Calculated properties

Task: estimate the r2SCAN+U result for Sr2CoGe2O7 (space group P-421m).
Answer: average volume per atom 15 A^3/atom
In experiments on Sr2CoGe2O7 (P-421m), the volume is 14.81 Å³/atom (diffraction).

Q: What does r2SCAN+rVV10 give for La16Pd15GeSb32 (space group I-42m)?
A: The average volume per atom is 26 A^3/atom.

Task: estimate the r2SCAN meta-GGA result for BaNb2O11P2 (space group #166).
Answer: average volume per atom 15 A^3/atom

Task: estimate the r2SCAN meta-GGA result for Ba7Ti2Nb4O21 (space group R-3m).
Answer: average volume per atom 14 A^3/atom

Q: What does r2SCAN meta-GGA give for Mo8Ga15TlO48 (space group #42)?
A: The average volume per atom is 10 A^3/atom.

Q: What does r2SCAN meta-GGA give for W7RuZr24N48 (space group #8)?
A: The average volume per atom is 12 A^3/atom.

Q: What does r2SCAN+rVV10 give for PbCdLi6 (space group #166)?
A: The average volume per atom is 18 A^3/atom.

Q: What does r2SCAN+rVV10 give for ordered Rb0.75Na0.25Pb (space group #63)?
A: The average volume per atom is 40 A^3/atom.

Q: What does HSE06 hybrid DFT give for Ag3CsSe2 (space group #12)?
A: The average volume per atom is 27 A^3/atom.
In the lab, Ag3CsSe2 (C2/m) shows a volume of 26.02 Å³/atom (diffraction).

Task: estimate the HSE06 hybrid DFT result for PbBa8Ge7O24 (space group #1).
Answer: average volume per atom 17 A^3/atom

Q: What does HSE06+D3 give for wurtzite mercuric selenide?
A: The average volume per atom is 28 A^3/atom.
When HgSe (F-43m) is measured, the volume is 28.07 Å³/atom (diffraction).

Task: estimate the r2SCAN meta-GGA result for Bi2BaO4 (space group #15).
Answer: average volume per atom 22 A^3/atom

Q: What does r2SCAN meta-GGA give for Sr2Cs3Cl7 (space group #139)?
A: The average volume per atom is 38 A^3/atom.

Q: What does r2SCAN meta-GGA give for Hg2BeTe3 (space group Cmc21)?
A: The average volume per atom is 30 A^3/atom.

Q: What does r2SCAN meta-GGA give for Ca2Ti3O8 (space group C2/m)?
A: The average volume per atom is 12 A^3/atom.

Task: estimate the HSE06 hybrid DFT result for RuMnBa2O6 (space group #12).
Answer: average volume per atom 13 A^3/atom